Formula, Symmetry, Case, Method, Remark, Result, measured
monoclinic Ga4TeSe2S, Pm, -, HSE06+D3(BJ), -, ΔEf -0.62 eV/atom, -
tetragonal CaZnSi3, I4mm, -, PET-MAD-S 1.6 (machine-learned potential), without LO-TO splitting, highest phonon wavenumber at q = 0 (without LO–TO splitting) 384 cm^-1, -
monoclinic NaC2Se2, C2/m, -, AM05, -, lowest Γ-point phonon frequency excluding acoustic modes (imaginary reported as negative) 40.52 cm^-1, -
trigonal In3Ga5Se5S3, P3m1, (0001)-plane biaxial strain: -0.75%, r²SCAN+D3(BJ), -, E(ε) − E(0) 1.027 meV/atom; avg. in-plane stress (+ = tension) -0.880 GPa, -
rhombohedral Zn3InGaO6, R3m, -, r²SCAN+D3(BJ), -, ΔEf -1.81 eV/atom, -
tetragonal BaMoSe4, I4_1/a, -, r2SCAN meta-GGA, -, ΔEf -1.00 eV/atom, -
rhombohedral Cs3TlF4, R3m, (0001)-plane biaxial strain: -1%, r2SCAN meta-GGA, -, mean atomic volume 26.1 A^3/atom, -
tetragonal VCu3, I4/mmm, lattice fixed to that of VNi3, BLYP, -, N(E) within ~0.2 eV of EF 1.080 states/eV per atom; mean magnitude of the group velocity on the Fermi surface 1.896 10⁵ m/s; spin polarisation in the vicinity of the Fermi level 44.63 %; maximum local spin moment 1.428 μ_B, -
tetragonal Sr3Zn, P4/mmm, -, AM05, -, N(E) within ~0.4 eV of EF 1.024 states/eV per atom, -
L12 Ag3In, -, [111] axis strained uniaxially by -0.5%, AM05, "doubtful: the k-mesh, or the interpolation on it, may be too coarse", mean atomic volume 17.7 A^3/atom, unstrained Ag3In (Pm-3m): volume = 17.79 Å³/atom (diffraction)
Al5N2PAs2, R3m, -, PET-OMat-S (machine-learned potential), -, polycrystalline shear modulus in the Voigt-Reuss-Hill approximation 37.11 GPa; polycrystalline Young's modulus (Hill) 97.72 GPa; C11 125.1 GPa; C12 60.72 GPa; C13 58.16 GPa; C33 215.0 GPa, -
orthorhombic ordered Cs0.25K0.75Cl, Cmmm, -, HSE06 hybrid DFT, -, ΔEf -2.05 eV/atom, -
tetragonal AgCuZnSiSe4, I-4, -, HSE06 hybrid DFT, -, mean atomic volume 23.0 A^3/atom, -
tetragonal Ba3Lu2O7, I4/mmm, (110)-plane biaxial strain: +2%, r²SCAN+D3(BJ)-ATM, -, mean atomic volume 17.0 A^3/atom, -
orthorhombic WRh2, Cmcm, -, DFT (PBEsol), without LO-TO splitting, highest phonon wavenumber at q = 0 (without LO–TO splitting) 246 cm^-1, -
Pb4SSeTe2, P3m1, -, r2SCAN meta-GGA, without LO-TO splitting, highest phonon wavenumber at q = 0 (without LO–TO splitting) 193 cm^-1, -
monoclinic Ni4CuAgAl6, C2/m, -, DFT-LDA, doubtful: it includes the strain energy of another functional's geometry, ΔEf -0.48 eV/atom, -
tetragonal CaLaRh2, P4/mmm, -, r2SCAN meta-GGA, -, ΔEf -0.51 eV/atom, -
Au2GeS3, Cmc21, -, DFT-LDA, -, reciprocal of the direction-averaged inverse hole effective mass 0.676 mₑ, -
CoSnCl5F, P1, at 0.5 GPa, PBEsol+DMFT, -, max. long-lived d moment (PM state) 2.966 μ_B; max. d-shell μ_inst 2.977 μ_B, -
tetragonal Mg2CdZn2Se5, I-4m2, -, HISS, -, lowest Γ-point phonon frequency excluding acoustic modes (imaginary reported as negative) 41.07 cm^-1, -
SrCaNi2Ag2Si4, C222, -, r2SCAN meta-GGA, -, ΔEf -0.35 eV/atom, -
tetragonal Rb2PdF5, P4/mmm, -, DFT (PBEsol), without LO-TO splitting, highest phonon wavenumber at q = 0 (without LO–TO splitting) 535 cm^-1, -
cubic LiMoOsAl, F-43m, (001)-plane biaxial strain: -1.2%, PET-OMat-S (machine-learned potential), -, mean atomic volume 13.8 A^3/atom, -
monoclinic Ca2ReNi2, C2/m, -, PBEsol+DMFT, -, max. long-lived d moment (PM state) 0.087 μ_B; max. d-shell μ_inst 1.001 μ_B; ratio of the quasiparticle effective mass to the band mass 1.171, -
tetragonal BaIr2Sn2, I4/mmm, -, vdW-DF-cx, -, N(E) within ~0.2 eV of EF 0.342 states/eV per atom, -
tetragonal RbKLi2Se2, P4mm, "under biaxial strain of +3% in the (110) plane, other dimensions fixed", MACE-MPA-0 (machine-learned potential), -, E(ε) − E(0) 7.010 meV/atom; avg. in-plane stress (+ = tension) 1.341 GPa, -
monoclinic Pb6Se5, C2/m, -, r2SCAN meta-GGA, -, N(E) within ~0.4 eV of EF 0.175 states/eV per atom; highest Γ-point phonon frequency of the simulation cell 142.6 cm^-1, -
tetragonal TiSiC2, P-4m2, at p = 1.5 GPa, r2SCAN meta-GGA, -, computed lowest direct band-gap energy E_dir 0.815 eV, -
tetragonal BaMgZnGa2, I-4m2, [110] axis strained uniaxially by +2%, HSE06 hybrid DFT, without LO-TO splitting, highest phonon wavenumber at q = 0 (without LO–TO splitting) 225 cm^-1, -
orthorhombic Mg2Cd3Se2Te3, Imm2, at p = 2 GPa, PBEsol+D3(BJ), -, computed energy band gap 1.36 eV, -
trigonal Hf3S5Te, P31m, -, rVV10, -, lowest Γ-point phonon frequency excluding acoustic modes (imaginary reported as negative) 52.62 cm^-1, -